Computed values

- BiNbTe5 (space group Pm), on the lattice of TaNbTe5: DFT (PBE) calculated bandgap energy 0.00 eV
- L12 Pt3Sn (space group Pm-3m): LDA (VWN) mean density of states in a window of roughly ±0.2 eV centred on E_F 0.297 states/eV per atom, mean carrier speed at the Fermi energy 3.085 10⁵ m/s
- Al4HfZrC5 (space group R3m), -2.4% biaxial strain in the (0001) plane: vdW-DF2 mean density of states in a window of roughly ±0.4 eV centred on E_F 0.149 states/eV per atom
- BInN2 (space group R32), at 8 GPa: TPSS mean density of states in a window of roughly ±0.4 eV centred on E_F 0.116 states/eV per atom
- O3PbSn (space group Amm2), -2.4% biaxial strain in the (001) plane: DFT (LDA) reciprocal of the direction-averaged inverse hole effective mass 0.716 m0, mean in-plane stress σ_∥ (positive = tensile) -7.870 GPa
- Br6Cs2MgPb (space group P4/mmm): DFT (PBE) reciprocal of the direction-averaged inverse hole effective mass 0.205 m0
- AlGaN5Sc3 (space group Cm): DFT (r2SCAN) heat of formation -1.59 eV atom⁻¹
- Co7CuTa4 (space group C2/m), -0.5% biaxial strain in the (100) plane: DFT (PBEsol) d_max from Cu to its first coordination shell 2.367 Å, ε_zz (z normal to the (100) plane) 0.368 %
- CdMgSSe (space group Pmm2), -3% biaxial strain in the (001) plane: DFT (PBEsol) unit-cell parameter a 4.038 Å, unit-cell parameter b 4.045 Å, c-axis length 6.076 Å, calculated density 4.144 g/cm^3, avg. NN distance r_NN 2.490 Å, shortest bond length from Se to its first coordination sphere 2.544 Å
- Co2Cu2IrPt (space group P3m1), +1.5% uniaxial strain along [0001]: DFT (PBEsol) cell volume per atom 12.6 A^3/atom
- CuLaOS (space group P4/nmm): hybrid DFT (HSE06) calculated lowest direct bandgap 2.932 eV [expt.: band gap = 3.1 eV (298 K)]
- FePt3 (space group C2/m): DFT (PBEsol) heat of formation -0.12 eV atom⁻¹ [expt.: FePt3 (Pm-3m): formation enthalpy = -82.78 kJ/mol (high-temperature direct synthesis calorimetry)]
- Li2Mn3RhO8 (space group R-3m): PBE+U cell volume per atom 10.6 A^3/atom
- KLaO6Ti2 (space group P4/mmm), +1.2% shear strain between [100] and [001]: DFT (PBEsol) (remark: doubtful) reciprocal of the direction-averaged inverse hole effective mass 1.185 m0
- Cu3Pd3Sn2 (space group R-3m), at 4 GPa: DFT (PBE) calculated bandgap energy 0.00 eV
- O12RbSb3Sn2 (space group R-3): DFT (r2SCAN) calculated density 4.857 g/cm^3, avg. NN distance r_NN 1.952 Å, unit-cell parameter a 9.033 Å, c-axis length 25.55 Å, average distance from the Sb site to its 4 nearest neighbors 1.877 Å